First-principles data

Compound & Symmetry & Case & Method & Remark & Result & observed \\
\hline
FeAlGe & I4mm, #107 & - & TPSS & - & calculated bandgap energy 0.00 eV & - \\
NdRh2Cd & Pmma & - & MACE-MPA-0 (machine-learned potential) & - & lowest zone-centre optic mode frequency (negative when imaginary) 40.78 cm^-1 & - \\
Cu2ZnSi2 & C2/m & -2% biaxial strain in the (001) plane & r²SCAN & - & average volume per atom 14.4 Å^3/atom & - \\
D022 NbNi$_3$ & - & +1.5% biaxial strain in the (001) plane & HSE & - & calculated bandgap energy 0.00 eV & - \\
ordered W$_{0.75}$Mo$_{0.25}$O$_3$ & Pmm2, #25 & -0.5% biaxial strain in the (010) plane & GGA-PBEsol & - & average volume per atom 13.9 Å^3/atom & - \\
ordered AlP$_{0.5}$As$_{0.5}$ & R3m, #160 & -2.4% biaxial strain in the (10-10) plane, other dimensions held & mBEEF & - & E$_{strain}$ 17.17 meV per atom; direction-averaged in-plane stress σ$_{ip}$ (positive for tension) -5.480 GPa & - \\
NpCuNO & P4/nmm & - & HSE & - & largest single-site spin moment (m$_{max}$) 3.117 μ_B & - \\
MnAu$_9$Cu$_2$ & P4/mmm, #123 & at 15 GPa & GGA-PBEsol & - & DOS near E$_F$ (about ±0.4 eV) 0.367 states/eV per atom; spin polarisation near the Fermi level -30.92 %; largest single-site spin moment (m$_{max}$) 3.845 μ_B & - \\
CdSiF$_6$ & R-3, #148 & - & WC & without LO-TO splitting & ω$_{max}$(Γ) 713 cm^-1 & - \\
La$_2$Cu$_2$S$_5$ & P4$_2$/m, #84 & - & PBEsol+DMFT & - & largest persistent d-electron local moment in the paramagnet 0.039 μ_B; maximum short-time (τ = 0) d-shell moment 0.472 μ_B; quasi-particle mass in units of the bare band mass 1.019 & - \\
Xe (xenon) & Fm-3m, #225 & at 4 GPa & rVV10 & - & average volume per atom 41.3 Å^3/atom & - \\
Ca$_2$NiSi$_3$ & P-62m, #189 & - & r²SCAN & - & ρ 3.150 g/cc; average nearest-neighbor distance 2.588 Å; cell parameter a 10.41 Å; unit-cell parameter c 3.760 Å; average first-shell bond length around the Ca site 3.396 Å & - \\
CaMgSb2 & I4/mmm & - & SG4 & - & formation energy -0.64 eV per atom & - \\
K₂UBr₆ & Fm-3m, No. 225 & - & r²SCAN & - & average volume per atom 36.4 Å^3/atom & - \\
NaLaZr2O6 & C2/c & - & MACE-MPA-0 (machine-learned potential) & - & θ$_D$ from elastic constants 328.1 K & - \\
hawleyite (cadmium(II) sulfide) & - & - & r²SCAN & - & effective mass of electrons 0.15 m_e & CdS (P63mc): electron mass = 0.2 m_e (300 K) \\
RbKZrCl6 & I-4 & - & PET-OMAD-S+D3(BJ) (machine-learned potential) & - & average volume per atom 26.1 Å^3/atom & - \\
ZrRuMnAl & F-43m, #216 & +1.6% uniaxial strain along [001], other dimensions held & PBEsol+DMFT & - & largest persistent d-electron local moment in the paramagnet 2.310 μ_B; maximum short-time (τ = 0) d-shell moment 2.791 μ_B & - \\
TlSbP2S6 & P21 & - & GGA-PBEsol & - & directional harmonic mean hole mass ⟨1/m$_h$*⟩⁻¹ 1.087 m_e & - \\
Nb$_3$S$_5$Se & P3m1, #156 & on the lattice of Re3S5Se & r2SCAN+D3(BJ) & - & DOS near E$_F$ (about ±0.2 eV) 0.875 states/eV per atom & - \\
tetragonal SrZrO3 & I4/mcm & - & DFT-LDA & - & average volume per atom 13.4 Å^3/atom & SrZrO3 (Pnma): volume = 13.79 Å³/atom (diffraction) \\
orthorhombic germanium(II) selenide & - & -0.75% uniaxial strain along [010] & DFT-LDA & - & calculated minimum vertical band gap 0.699 eV & unstrained GeSe (Pnma): smallest direct gap = 1.15 eV (single crystal, room-temperature absorption) \\
MoCrPt6 & P4/mmm & - & GGA-PBEsol & - & DOS near E$_F$ (about ±0.2 eV) 0.909 states/eV per atom; spin polarisation near the Fermi level 45.77 %; largest single-site spin moment (m$_{max}$) 3.115 μ_B & - \\
Sc$_2$AlNbO$_7$ & Cm, #8 & - & optPBE-vdW & - & average volume per atom 13.4 Å^3/atom & - \\